strontium germanate in P2_12_12_1 | r²SCAN | elastic stiffness constant C11 76.9 GPa | elastic stiffness constant C12 52.1 GPa | elastic stiffness constant C13 37.1 GPa | elastic stiffness constant C22 112 GPa | elastic stiffness constant C23 35.1 GPa | elastic stiffness constant C33 101 GPa
Hf2ZrZn in P4/mmm | r²SCAN | Fermi-level DOS projected onto Hf 5d orbitals (per eV per Hf atom) 1.08 | Fermi-level DOS projected onto Zr 4d orbitals (per eV per Zr atom) 0.74 | Fermi-level DOS projected onto Zn 3d orbitals (per eV per Zn atom) 0.015
CsNaPuO3 in P2_1/m | r²SCAN | μ_0M_s 0.39 T
K3Co(NO2)6 in Fm-3 | r2SCAN+U | pressure derivative of the band gap -25.4 meV/GPa | computed hydrostatic deformation potential of the gap (dE_g/dlnV) 0.68 eV | computed hydrostatic deformation potential of the lowest direct gap (dE/d ln V) 0.73 eV | bulk modulus 26.8 GPa
NpSnCl6 in R-3 | r2SCAN+U | formation enthalpy -1.71 eV atom⁻¹
Sc12Pd6Bi in Im-3 | r²SCAN | V/N 21.4 Å^3/atom
Mg2InGa4 in P1 | r²SCAN | 4p orbital population per Ga atom (occupied states) 2.4 | EF-referenced center of mass of the occupied Ga 4p partial DOS -3.45 eV
Sc(ClO4)2(OH)·H2O in P21/c | r2SCAN+SOC | valence-band spin splitting 0.00 meV | valence-band spin-splitting coefficient α 0.00 eV Å | SOC-induced conduction-band spin splitting 0.00 meV | spin-splitting coefficient αCB 0.00 eV Å
Cs2AgPdF6 in Fm-3m | r²SCAN | magnetic moment 0.10 μ_B/atom
MnCoB2 in P2_1/m | r²SCAN | magnetic moment 0.00 μ_B/atom [experimental value: Co0.5Mn0.5B (alloy, Pnma): saturation moment per atom = 0.4245 μB (VSM)]
Tl3U2NpS6 in C2/m | r2SCAN+rVV10 | magnetic moment 0.00 μ_B/atom
C2H9FeNO7P2 in P-1 | r2SCAN+U+rVV10 | elastic stiffness constant C24 5.4 GPa | elastic stiffness constant C25 -5.7 GPa | elastic stiffness constant C26 5.0 GPa | elastic stiffness constant C34 -7.5 GPa | elastic stiffness constant C35 -6.2 GPa | elastic stiffness constant C36 -2.0 GPa
RbBaFe2Br8 in P-1 | r2SCAN+U+rVV10 | average Bader volume per Rb atom 31.8 Å3 | average Bader volume per Ba atom 28.2 Å3 | average Bader volume per Fe atom 13.2 Å3 | average Bader volume per Br atom 38.5 Å3
VPd3Pt4 in I4/mmm | r²SCAN | ρλ product along the least favorable axis 16.8 ×10⁻¹⁶ Ω m²
Eu(SO4)Cl in P2_1/c | r²SCAN | V/N 15.1 Å^3/atom
NaMn3Cl8 in C2/m | r2SCAN+U+rVV10 | elastic stiffness constant C44 5.6 GPa | elastic stiffness constant C55 4.7 GPa | elastic stiffness constant C66 19.8 GPa | elastic stiffness constant C15 -1.2 GPa | elastic stiffness constant C25 3.1 GPa | elastic stiffness constant C35 0.4 GPa